Simulation summary

Co2FeGa [Fm-3m] by rev-vdW-DF2 → volume 11 Å³ per atom [experiment: volume = 11.80 Å³/atom (diffraction)]